With DFT-HSE06, we obtain for Te_P in chalcopyrite CdSnP2 (I-42d) (substitution level 1/16) a calculated width of the largest electronic gap close to E_F of 0.967 eV and a calculated energy gap between occupied and unoccupied states of 0.000 eV. As measured, undoped CdSnP2 (chalcopyrite, I-42d) has a band gap of 1.17 eV. Calculations on CsAgAu2Se2 (C2/m) with mTASK yield a calculated width of the largest electronic gap close to E_F of 2.871 eV and a calculated energy gap between occupied and unoccupied states of 2.871 eV. With optB86b-vdW, we obtain for neutral V_Se (site 3 of 4) in PbCd5Se6 (R3) (supercell size: 24 atoms) a calculated width of the largest electronic gap close to E_F of 0.689 eV and a calculated energy gap between occupied and unoccupied states of 0.689 eV. Calculations on neutral O_i in Y2ZnMnO6 (C2/m) (supercell size: 40 atoms) with DFT (LDA) (remark: doubtful) yield a calculated width of the largest electronic gap close to E_F of 1.021 eV. With DFT-HSE06, we obtain for F_O (site 5 of 12) in RbHSeO4 (P1) (4.17% F doping) a calculated width of the largest electronic gap close to E_F of 2.835 eV, a calculated energy gap between occupied and unoccupied states of 2.427 eV, a M_tot per cell of 1 μB and a largest on-site spin moment of 0.226 μB. With HSE12, we obtain for Ca_Hg in cinnabar HgTe (8.33% Ca doping) a calculated width of the largest electronic gap close to E_F of 1.429 eV and a calculated energy gap between occupied and unoccupied states of 1.429 eV. Experiment gives undoped HgTe (F-43m) a band gap of 0.0 eV (300 K). Calculations on ordered Rb0.5Li0.5Cl (Cmcm) with GW (G₀W₀@r2SCAN) yield a calculated width of the largest electronic gap close to E_F of 8.130 eV and a calculated energy gap between occupied and unoccupied states of 8.130 eV. Calculations on Mg4Pb4S7Se (C2/m) with DFT-r2SCAN yield a calculated width of the largest electronic gap close to E_F of 0.890 eV and a calculated energy gap between occupied and unoccupied states of 0.890 eV. Calculations on MgCd3Hg2Te6 (P1) with DFT-r2SCAN yield a calculated width of the largest electronic gap close to E_F of 0.569 eV and a calculated energy gap between occupied and unoccupied states of 0.569 eV. Calculations on Co_Sn in chalcopyrite ZnSnP2 (I-42d) (substitution level 1/8) with DFT-HSE06 (remark: doubtful) yield a calculated width of the largest electronic gap close to E_F of 0.675 eV. When undoped ZnSnP2 (chalcopyrite, I-42d) is measured, the band gap is 1.66 eV (at Γ). Calculations on Pb_Li in LiSc2NbO6 (R3) (substitution level 1/4) with DD-PBE0 yield a calculated width of the largest electronic gap close to E_F of 2.338 eV, a calculated energy gap between occupied and unoccupied states of 2.104 eV, a M_tot per cell of 1 μB and a largest on-site spin moment of 0.453 μB. With DFT (LDA), we obtain for In_Sn (next to 3 Br and 3 I) in Sn3Br2I4 (P-3m1) (substitution level 1/12) (remark: doubtful: the moment doesn't fit the electron count, so bands are partly filled on this k-mesh) a calculated width of the largest electronic gap close to E_F of 1.006 eV and a calculated energy gap between occupied and unoccupied states of 0.000 eV. Calculations on P substituting for O (next to 2 Ca and 3 In) in CaIn2O4 (Cmcm) (1 in 16) with DFT-HSE06 (remark: doubtful) yield a calculated width of the largest electronic gap close to E_F of 1.018 eV. As measured, undoped CaIn2O4 (orthorhombic, Pnma) has a band gap of 3.88 eV (powder, diffuse reflectance). Calculations on Sb_Sn (site 2 of 3) in Sn3PtS3Se5 (P3m1) (substitution level 1/9) with DFT-HSE06 yield a calculated width of the largest electronic gap close to E_F of 0.466 eV and a calculated energy gap between occupied and unoccupied states of 0.000 eV. Calculations on B2PAs (I-42d) with DFT-HSE06 yield a calculated width of the largest electronic gap close to E_F of 1.867 eV and a calculated energy gap between occupied and unoccupied states of 1.867 eV. Calculations on neutral V_O (site 2 of 3) in BaGeAs2O8 (C2/m) (supercell size: 36 atoms) with DFT-HSE06 yield a calculated width of the largest electronic gap close to E_F of 4.570 eV and a calculated energy gap between occupied and unoccupied states of 4.570 eV. With r2SCAN50, we obtain for P_C in RbCN4HO (P-1) (substitution level 1/6) (remark: doubtful) a calculated width of the largest electronic gap close to E_F of 5.482 eV. Calculations on K2CaSnO4 (P2/m) with DFT-PBEsol yield a calculated width of the largest electronic gap close to E_F of 2.059 eV and a calculated energy gap between occupied and unoccupied states of 2.059 eV. With r2SCAN+D3(BJ)-ATM, we obtain for neutral V_Te in Fr2ZnTe2 (C2/c) (supercell size: 30 atoms) a calculated width of the largest electronic gap close to E_F of 1.516 eV and a calculated energy gap between occupied and unoccupied states of 1.516 eV. With N12, we obtain for Co_Ta in β-TaNO (P21/c) (substitution level 1/8) a calculated width of the largest electronic gap close to E_F of 0.728 eV and a calculated energy gap between occupied and unoccupied states of 0.728 eV. In the lab, undoped TaNO (P21/c) shows a band gap of 2.5 eV (approximate value). With DFT-PBEsol, we obtain for Si_Ga (next to 4 Sb) in ordered GaP0.2Sb0.8 (I-4) (substitution level 1/20) a calculated width of the largest electronic gap close to E_F of 0.220 eV and a calculated energy gap between occupied and unoccupied states of 0.000 eV. Calculations on Br_S (site 7 of 8) in ordered Mg0.25Zn0.75S (P3m1) (substitution level 1/24) with AM05 yield a calculated width of the largest electronic gap close to E_F of 1.908 eV and a calculated energy gap between occupied and unoccupied states of 0.000 eV. Experimentally, Mg0.25Zn0.75S (alloy, P63mc) has a band gap of 3.95 eV (film, 300 K, optical transmission). With DFT-HSE06, we obtain for Pb_Si in bridgmanite (MgSiO3) (Pnma) (12.5% Pb doping) a calculated width of the largest electronic gap close to E_F of 5.286 eV and a calculated energy gap between occupied and unoccupied states of 5.286 eV. Experiment gives undoped MgSiO3 (enstatite, Pbca) a band gap of 8.8 eV (300 K, normal-incidence specular reflectance). With DFT-HSE06, we obtain for Te_P (site 2 of 4) in InAl7P4As4 (Pm) (substitution level 1/16) a calculated width of the largest electronic gap close to E_F of 2.190 eV and a calculated energy gap between occupied and unoccupied states of 0.000 eV.